Co<sub>2</sub>CaB<sub>6</sub> (space group Immm, no. 71)
functional: the RPA on formation and cohesion (on r2SCAN's orbitals)
remark: from ferromagnetic hcp Co
RPA formation energy: -0.31 eV per atom

BiBa<sub>2</sub>F<sub>2</sub> (space group I4/mmm, no. 139), (100) surface
functional: DFT (r2SCAN)
surface energy per unit area: 0.48 J/m2

BaAu (space group Pnma)
functional: r2SCAN+rVV10
G-modulus: 14 GPa
elastic modulus (E): 38 GPa

příbramite (CuSbSe2) (space group Pnma)
functional: r2SCAN+D4
G-modulus: 25 GPa
elastic modulus (E): 63 GPa
measured: Young's modulus 53 GPa

RuHg<sub>7</sub>Cs<sub>8</sub>H<sub>8</sub>F<sub>48</sub> (space group P1, no. 1)
functional: DFT (r2SCAN)
ρ<sub>calc</sub>: 4.87 g/cm3
energy above the lowest-energy combination of other phases: 9 meV per atom
cohesive energy per atom: 2.84 eV per atom

InY<sub>2</sub> (space group Pnma, no. 62), (012) surface
functional: DFT (r2SCAN)
surface energy per unit area: 1.10 J/m2

Mg5ZnN4 (space group Pmmn)
functional: hybrid DFT (HSE06)
calculated smallest direct gap: 2.14 eV
ρ<sub>calc</sub>: 3.33 g/cm3
energy above the lowest-energy combination of other phases: 101 meV per atom

VMnO<sub>4</sub> (space group C2/c, no. 15)
functional: r2SCAN+U
ρ<sub>calc</sub>: 3.86 g/cm3
energy above the lowest-energy combination of other phases: 0 meV per atom